PET-OMat-S (machine-learned potential) gives AgMn2Te4 [Fd-3m, #227] a lowest Γ-point phonon frequency excluding acoustic modes (imaginary reported as negative) of 45.60 cm-1.
DFT-PBE predicts that GaInTe2 [R-3m, #166] has a mean density of states in a window of roughly ±0.2 eV centred on EF of 0.421 states/eV per atom and an average electron speed at the Fermi level of 9.222 10⁵ m/s.
PBEsol+D3(BJ) gives AsGa3NP [Imm2, #44] a bulk modulus B0 of 97 GPa.
DFT-PBE predicts that vaterite calcium carbonate (Ama2 model) (under biaxial strain of +2% in the (001) plane, other dimensions fixed) has a conduction-band effective mass of 0.95 m_0.
DFT-PBEsol gives C2Cd2Co3Ni3 [P4mm, #99] a mean density of states in a window of roughly ±0.2 eV centred on EF of 0.768 states/eV per atom, an electron spin polarization in an energy window around EF of 7.67 % and a largest single-site spin moment (m_max) of 0.295 Bohr magnetons.
WC gives L12 Ag3Au a volume per atom of 16.8 Å³/atom.
revPBE+D3(BJ) predicts that GeO4Si [Cmmm, #65] (+2% strain applied along the [100] axis) has a volume per atom of 8.8 Å³/atom.
DFT-PBE predicts that o-hafnium oxide [Pca2_1, #29] (remark: doubtful: it includes the strain energy of another functional's geometry) has a structural energy difference relative to the P21/c form of 23.63 meV per atom.
DFT (LDA) gives HInO2 [Pmn2_1, #31] a hole effective mass mh* harmonically averaged over directions of 0.964 m_0.
DFT-PBEsol gives LuF3 [P-3m1] (at 8 GPa) (remark: without LO-TO splitting) a maximum zone-center phonon frequency (no LO-TO splitting) of 503 cm-1. Experimentally, LuF3 (Pnma) at ambient pressure has a highest zone-centre phonon of 528 cm⁻¹ (295 K, polarized Raman).
DFT-PBEsol gives HfO8V2Zr [Pm, #6] a mean density of states in a window of roughly ±0.4 eV centred on EF of 0.227 states/eV per atom, an electron spin polarization in an energy window around EF of 76.45 % and a largest single-site spin moment (m_max) of 1.013 Bohr magnetons.
DFT-PBEsol predicts that CoFeNi3Pt3 [P-4m2, #115] has a net spin moment of 1.04 μB per atom.
DFT-PBEsol predicts that AlBNa2O6Zr [R3m, #160] has a calculated direct gap Eg,dir of 3.071 eV.
SevenNet-0 (machine-learned potential) predicts that C2TiW3 [P6_3/mmc, #194] has a volume per atom of 12.8 Å³/atom.
MACE-MPA-0 (machine-learned potential) gives NbO5Ta [Immm, #71] (P = 3 GPa) a volume per atom of 14.1 Å³/atom.
GFN1-xTB (tight binding) gives GeSi9 [I-4m2, #119] a volume per atom of 22.2 Å³/atom.